crystal & space group & case & functional & remark & result & experiment \\
\hline
Ba$_3$ZrTi$_2$O$_9$ & P4/mmm & -1.2% biaxial strain parallel to (001) & WC & - & conduction-band effective mass 0.60 m₀ & - \\
SnPbZr$_2$O$_6$ & Pmm2 & - & MACE-MPA-0 (machine-learned potential) & - & V/N 15 Å³/atom & - \\
InSe & - & nanosheet & HSEsol & - & theoretical bandgap 2.5 eV & - \\
double perovskite Cs$_2$AgSbCl$_6$ & Fm-3m & uniaxially strained by -1% along [001] & PET-OMAD-S (machine-learned potential) & - & E(ε) − E(0) 0.336 meV/atom; tension-positive uniaxial stress -0.370 GPa & - \\
Sr2PdZnSi6 & Cm, no. 8 & pressurized to 20 GPa & DFT-PBE & - & V/N 16 Å³/atom & - \\
PtFe & Pm-3m & - & r2SCAN+rVV10 & not the ground state & V/N 14 Å³/atom & PtFe (P4/mmm): volume 13.80 Å³/atom (diffraction) \\
Hg$_7$ZnSe$_3$Te$_5$ & R3m & +1.5% biaxial strain parallel to (0001) & Stillinger-Weber (force field) & - & E(ε) − E(0) 3.333 meV/atom; ⟨σ$_∥$⟩ (tension positive) 1.143 GPa & - \\
YMnAu$_2$Sn & P4$_2$/mnm & - & DFT-PBE & - & magnetization M 0.8 μ_B/atom & - \\